tetragonal Al2CS (P-4m2, #115), strained +4.5% in shear between [001] and [110] by r²SCAN → mean nearest-neighbor separation 2.056 Å, shortest S–neighbor distance in the first coordination shell 2.320 Å, distance from sulfur to the furthest atom in its first coordination sphere 2.374 Å
rhombohedral Ba2O6PbSn (R3, #146) by TM → electron band mass 0.42 m₀
monoclinic Al3NbV2 (C2/m, #12) by GGA-PBEsol → V/N 14.7 Å3/atom
NaSr2AcTe2Se2 (P2/m), +3% uniaxial strain along [010] by GGA-PBEsol → V/N 33.0 Å3/atom
rhombohedral AuLaSeTe (R-3m, #166) by GGA-PBEsol → V/N 28.8 Å3/atom
triclinic CaGe2O5, ε_biax = -1% in the (100) plane by r²SCAN → lowest optical phonon frequency at Γ (imaginary shown as negative) 104.6 cm⁻¹
tungstenite (tungsten disulfide) (P63/mmc, #194), under uniaxial strain of +1% in the [11-20] direction by rev-vdW-DF2 → V/N 18.1 Å3/atom; vs experimental value: unstrained WS2 (P63/mmc): volume = 17.68 Å³/atom (diffraction)
monoclinic GeHg3Se4 (C2, #5) by LDA → calculated E_g 1.13 eV
Sr2Ga2Al2TeS7 (Cm) by PET-MAD-S 1.6 (machine-learned potential) → Voigt–Reuss–Hill shear modulus 20.89 GPa, aggregate Young's modulus Y (VRH) 52.55 GPa, Γ-point frequency of the computational cell's topmost phonon branch 469.1 cm⁻¹, E_mix (ref. SrGaAlTe4 and SrGaAlS4, both P4/nbm) 20.56 meV atom⁻¹, polycrystalline Poisson's ratio ν (Hill average) 0.258, v_L (polycrystal) 4.308 km s⁻¹
cubic CuNNb3 (Pm-3m, #221) by rMS-RPBEl → E_form -0.32 eV per atom
tetragonal aluminum niobate (I41md, #109) by LDA → electron band mass 1.68 m₀
monoclinic Pd5Sn (C2/m, #12), ε_biax = +3% in the (010) plane by PET-OMat-S (machine-learned potential) → strain energy 9.857 meV atom⁻¹, average in-plane stress (σ_xx + σ_yy)/2 (tensile > 0) 3.042 GPa
tetragonal SbSrTi (I4/mmm, #139), ε_biax = -0.5% in the (110) plane by GGA-PBEsol → N(E) within ~0.2 eV of E_F 1.079 states/eV per atom, strain energy 0.458 meV atom⁻¹, average in-plane stress (σ_xx + σ_yy)/2 (tensile > 0) -0.531 GPa
orthorhombic Hg4MgSeTe4 (Imm2, #44), pressure: 2 GPa by LDA → calculated E_g 0.00 eV
orthorhombic Ge2Ru (Pnnm, #58), fixed PtGe2 cell by HSE → calculated minimum direct band gap 0.828 eV
GaMoO4F (P4/nmm), at 4 GPa by HSE → calculated minimum direct band gap 4.789 eV
monoclinic Br6CsIn2Rb (Cm, #8) by GGA-PBEsol → V/N 41.8 Å3/atom
tetragonal CuPt8 (I4/mmm, #139) by r²SCAN → lowest optical phonon frequency at Γ (imaginary shown as negative) 93.70 cm⁻¹
tetragonal Cu3La4Zn (P4/mmm, #123), pressure: 8 GPa by HSE → V/N 22.5 Å3/atom
rhombohedral Rh3Ti (R-3m, #166) by GGA-PBEsol → N(E) within ~0.4 eV of E_F 0.890 states/eV per atom
cubic aluminum vanadate (F-43m, #216) by BLYP+U → static dielectric constant κ 4.6
Sc2CuAg (P4/mmm) by WC (remark: doubtful: it includes the strain energy of another functional's geometry) → E_mix (ref. ScAg and ScCu, both Pm-3m) 26.52 meV atom⁻¹
Pt2GeSi (Cm), on the lattice of Sn2GeSi by WC → N(E) within ~0.2 eV of E_F 0.424 states/eV per atom
monoclinic F4InKTl2 (Pm, #6) by LDA → calculated E_g 2.06 eV